r2SCAN meta-GGA gives Ta3Cr5 (Cmmm) (uniaxial [010] strain of +3%, laterally clamped) a density of states within about 0.2 eV of the Fermi energy of 0.721 states/eV per atom, an energy relative to the unstrained structure of 12.11 meV per atom and a uniaxial tensile stress (negative in compression) of 9.153 GPa.
DFT (PBEsol) gives Ta5VCo10 (Immm) (biaxial ε∥ = +3%, (001) plane) a total magnetic moment per atom of 0.12 μ_B/atom.
r2SCAN meta-GGA gives In4BP5 (I-4m2) a polycrystalline transverse sound velocity of 2.755 km/s and a Debye temperature (elastic) of 324.5 K.
When NpAs2 (P4/nmm) is measured, the volume is 20.95 Å³/atom (diffraction). r2SCAN meta-GGA predicts that NpAs2 (Cmce) has a cell volume per atom of 22.6 Å3/atom.
HSE06 hybrid DFT predicts that RuPt6Ag3 (P3m1) has a cell volume per atom of 15.5 Å3/atom.
PBEsol+D3 gives CuAu-ordered InGaSb2 (P-4m2) (remark: doubtful: it includes the strain energy of another functional's geometry) an energy relative to the R-3m phase of -91.88 meV per atom.
HSE06 hybrid DFT predicts that Lu2Sc3GaN6 (Pm) has a computed bandgap of 1.27 eV.
HSE06 hybrid DFT gives MnFeRhGe (F-43m) (remark: doubtful) a cell volume per atom of 13.6 Å3/atom.
MACE-MPA-0 (machine-learned potential) gives Fe3Ge (Pm-3n) a ΔEf of -0.07 eV atom⁻¹.
r2SCAN+rVV10 gives SnZn2SeS2 (C2/m) a computed bandgap of 0.25 eV.
DFT (PBEsol) predicts that Cs2Ca2H2Cl3F (Cmcm) has a cell volume per atom of 24.8 Å3/atom.
r2SCAN+rVV10 gives Sn3Se2Te4 (P-6m2) (at the lattice parameters of Mo3Se2Te4) a mean nearest-neighbor separation of 2.920 angstrom and an average Sn-site bond length (6 nearest neighbors) of 2.948 angstrom.